PBE gives monoclinic Mg2TiB6 (C2/m) a formation energy of -0.39 eV per atom.
PBEsol gives rhombohedral Zr2Ti3N5 (R-3m) ((0001) biaxial strain, ε = -3%) a density of states within about 0.2 eV of the Fermi level of 0.368 states/eV per atom, an energy relative to the unstrained cell of 28.98 meV/atom and a mean in-plane stress, positive in tension of -15.43 GPa.
PBE+SOC gives trigonal TiAsCl (P3m1) a hole mass (harmonic mean over directions) of 1.721 m_e.
PBEsol predicts that scheelite-type silver perrhenate has a volume of 13.5 Å³ per atom. Experiment gives it a volume of 14.18 Å³/atom (297 K, diffraction).
PET-OMat-S+D3(BJ) (machine-learned potential) predicts that rhombohedral Ta2Mo2O11 (R-3m) has a volume of 15.7 Å³ per atom.
rev-vdW-DF2 gives hexagonal NbMoS2Se2 (P-6m2) ((0001) biaxial strain, ε = +1.5%) a lattice constant a of 3.363 Å, a lattice constant c of 12.41 Å, a density of 5.612 g/cm³, a mean distance to the nearest neighbour of 2.518 Å, a shortest distance from Nb to its first shell of neighbours of 2.486 Å and a longest distance from Nb to its first shell of neighbours of 2.486 Å.
PET-MAD-S 1.6 (machine-learned potential) predicts that K2TaVO6 (P4/mmm) has a bulk modulus of 187 GPa.
PBEsol predicts that spinel magnesium gallate (at a pressure of 10 GPa) has a theoretical band gap of 3.67 eV.
r2SCAN+D3(BJ) predicts that a free-standing 2D crystal of Bi2Te2Se (under an in-plane biaxial strain of -1%) has an ionization energy of 5.53 eV.
PBE gives a sheet of BiInSe2Te (+0.5% biaxial strain in its plane) (remark: doubtful) an ionization energy of 5.50 eV.
PBEsol predicts that orthorhombic PbSi2C2Sn (Imm2) has a density of states within about 0.2 eV of the Fermi level of 0.193 states/eV per atom.
PBEsol gives tetragonal EuIn2Si2 (P4mm) (remark: doubtful: the k-mesh, or the interpolation on it, may be too coarse) a density of states within about 0.2 eV of the Fermi level of 0.467 states/eV per atom and a spin polarisation near the Fermi level of 54.18 %.
r2SCAN predicts that L12 PtNi3 (Pm-3m) has a volume of 11.9 Å³ per atom.
r2SCAN gives tetragonal Mg3Cu2O4Cl2 (I4/mmm) (at a pressure of 12 GPa) a change in volume of -15.88 %.
GFN1-xTB (tight binding) predicts that orthorhombic GaAl5As6 (Pmm2) ((001) biaxial strain, ε = -3%) has a volume of 21.5 Å³ per atom.
PBEsol predicts that cubic Li3NbS4 (P-43m) ((001) biaxial strain, ε = +0.75%) (remark: doubtful) has an electron effective mass of 1.84 electron masses.
SevenNet-0 (machine-learned potential) gives wurtzite aluminum nitride ((0001) biaxial strain, ε = +1%) a volume of 10.8 Å³ per atom. When unstrained AlN (P63mc) is measured, the volume is 10.43 Å³/atom (diffraction).
MACE-MPA-0 (machine-learned potential) gives rhombohedral Ti3TaCo12 (R-3m) a volume of 11.8 Å³ per atom.
r2SCAN+rVV10 gives orthorhombic GaB2N3 (Cmcm) an electron effective mass of 0.52 electron masses.
PBEsol predicts that a free-standing 2D crystal of TlGaSSe has a mean distance to the nearest neighbour of 2.529 Å, a height between the outermost atoms of 5.051 Å, a lattice constant a of 3.833 Å and a mean distance from the Tl site to its 4 nearest neighbours of 2.574 Å.
LDA predicts that Cr2O2Se (I41md) (at 4.5 GPa) has a density of states within about 0.2 eV of the Fermi level of 0.441 states/eV per atom, a spin polarisation near the Fermi level of 55.72 % and a largest spin moment on one atom of 2.515 μB.
r2SCAN predicts that monoclinic TiTa2NbN4 (P2/m) has a theoretical band gap of 0.00 eV.
LDA predicts that rock-salt indium nitride has a bulk modulus of 183 GPa. As measured, it has a bulk modulus of 170 GPa.
LDA predicts that hexagonal Co2PGe (P-6m2) has a formation energy of -0.41 eV per atom.
HSE06@PBE gives orthorhombic Ta2O5 (tantala) (Cmmm) a theoretical band gap of 3.95 eV. In the lab, Ta2O5 (phase not stated) shows a band gap of 4.0 eV (approximate).
SevenNet-0 (machine-learned potential) predicts that rhombohedral Hf3Zr2N5 (R-3m) has a bulk modulus of 271 GPa.
PET-OMAD-S (machine-learned potential) predicts that trigonal SiC2 (silicon dicarbide) (P-3m1) ((0001) biaxial strain, ε = +1%) has an energy relative to the unstrained cell of 3.010 meV/atom and a mean in-plane stress, positive in tension of 5.310 GPa.
MACE-MPA-0 (machine-learned potential) predicts that Li2MnV3O8 (R-3m) (at 2 GPa) has a volume of 10.9 Å³ per atom.
PBE predicts that orthorhombic Sm2CoZn4Sn (Cmcm) has a lattice constant a of 4.413 Å, a lattice constant b of 16.05 Å and a lattice constant c of 9.038 Å.
PET-OMat-S (machine-learned potential) gives monoclinic Zr4V4W3Re (C2/m) a bulk modulus of 163 GPa.
PET-OMAD-S (machine-learned potential) gives tetragonal K3TaO8 (I-42m) ((001) biaxial strain, ε = -1.5%) a volume of 14.7 Å³ per atom.
PBEsol predicts that chalcopyrite zinc silicon arsenide has a shear modulus (Hill average) of 44.28 GPa, a Young's modulus (Hill average) of 111.1 GPa, an elastic constant C11 of 116.7 GPa, an elastic constant C12 of 53.28 GPa and an elastic constant C13 of 55.98 GPa.